gamma-germanium selenide / optB86b-vdW / atomic volume 24 Å³ per atom; vs lab value: GeSe (Pnma): volume 22.91 Å³/atom (diffraction)
GeS4Si in I-4, no. 82 / r2SCANh / net spin moment 0.0 Bohr magnetons per atom
Ca8Gd15AgO32 in C2/m / r2SCAN / shear modulus 42 GPa / Young's modulus E 113 GPa
Rb2GdScO4 in Pbcm / HSE06 / calculated direct band gap 5.07 eV / calculated electronic band gap E_g with SOC included 5.00 eV
N2ThV in Pnma, no. 62 / r2SCAN / bulk modulus B 196 GPa
Mg2N7O2Sc2Ti5 in I4/mmm, no. 139 / r2SCAN+rVV10 / net spin moment 0.0 Bohr magnetons per atom
EuAl in Pmmn / r2SCAN / formation enthalpy -0.4 eV atom⁻¹
As4BeMgSi2 in I-4, no. 82 / HSE06 / formation enthalpy -0.3 eV atom⁻¹
As2MgSn in P-4m2, no. 115 / QSGW / calculated E_g 1.1 eV
MgIr2S4 in Fd-3m, (100) surface, another cut / r2SCAN (remark: may be polar) / specific surface energy 1.2 J/m2
BiCoS in P213, (110) surface, no spin / r2SCAN+rVV10 (remark: may be polar) / specific surface energy 1.1 J/m2
Bi2O6Ra in P-31m, no. 162 / HSE06 / calculated E_g 2.8 eV